Simulation summary

Within r²SCAN0, Sr₈LaZr₇O₂₄ in P1̄, #2 is found to have a volume of 14.1 Å3/atom.
The (001) surface of Hf3GeO8 in I-42m was studied in DFT-r2SCAN, where its E_ads (NH₃, metal/metalloid ion site) equals -1.20 eV.
AuBi in P63/mmc was studied in r²SCAN+rVV10, where its bulk modulus equals 91 GPa.
Within r²SCAN+rVV10, Hf2TiO6 in P42/mnm is found to have a volume of 11.7 Å3/atom.
PtBe₁₆Sn₈Ge₇As₃₂ in P2, #3 was studied in DFT-HSE06, where its calculated electronic band gap equals 0.00 eV.
The (110) surface of B2 LuAu in Pm-3m was studied in DFT-r2SCAN, where its work function φ equals 3.59 eV.
Within DFT-r2SCAN, TcGaSi in P4/nmm, #129 is found to have a volume of 13.5 Å3/atom.
Cs₂CaH₄ in I4/mmm, #139 was studied in an estimate of Ce³⁺'s light (r²SCAN+U ΔSCF and a learned potential's force constants), where its predicted Stokes shift ΔS of the Ce³⁺ activator equals 0.29 eV and its estimated FWHM of each of the two Ce³⁺ emission bands at 300 K equals 311 meV.
Zn₂MnTa₂O₈ in C2/c, #15 was studied in DFT-HSE06, where its largest local moment equals 4.26 μB, its μ_0M_s equals 0.00 T and its energy change from FM to the most stable non-FM ordering equals -9 meV per magnetic atom.
ZrSi2 in P6422 was studied in DFT-r2SCAN, where its D_calc equals 4.91 g/cm^3, its formation energy ΔE_cp relative to the most competing phases equals 169 meV atom⁻¹, its crystal binding energy relative to isolated atoms equals 5.50 eV per atom and its DOS at E_F equals 0.39 per eV per atom. Measurements on ZrSi2 (Cmcm) find a density of 4.71 g/cm³.
Within HSE06+MBD-FI (on r²SCAN+D4's structures), HfTe₅ in Cmcm, #63 (scheme: MBD-FI, parts: layers) is found to have an exfoliation energy at the HSE06+MBD-FI level of 14.37 meV Å⁻².
ThOS in P4/nmm, #129 was studied in DFT-r2SCAN, where its D_calc equals 8.68 g/cm^3, its formation energy ΔE_cp relative to the most competing phases equals -103 meV atom⁻¹ and its crystal binding energy relative to isolated atoms equals 7.25 eV per atom. Experiment gives it a density of 8.78 g/cm³ (PbFCl type, X-ray density).
Ba24MoTe15O72 in P3m1 was studied in r²SCAN with spin-orbit coupling, where its r2SCAN Rashba fraction of the CBM spin texture equals 0.00 % and its ΔE_valley (VBM, r2SCAN) equals 0.000 meV.
Sn₃Ge₈VTe₁₂ in Cm, #8 was studied in r²SCAN+rVV10, where its D_calc equals 6.16 g/cm^3, its formation energy ΔE_cp relative to the most competing phases equals 71 meV atom⁻¹ and its crystal binding energy relative to isolated atoms equals 3.35 eV per atom.
ordered ZnGe₀.₅Si₀.₅N₂ in P2₁, #4 was studied in G₀W₀@r²SCAN, before the exciton, where its one-shot GW bandgap before subtracting the exciton binding energy equals 4.45 eV.
Within DFT-HSE06, As₂TeSe₂ in P2₁/c, #14 is found to have a calculated electronic band gap of 1.64 eV. Experiment gives As2TeSe2 (amorphous) an optical gap of 1.0 eV (298 K, photon energy where absorption coefficient is about 8 cm-1, optical transmission).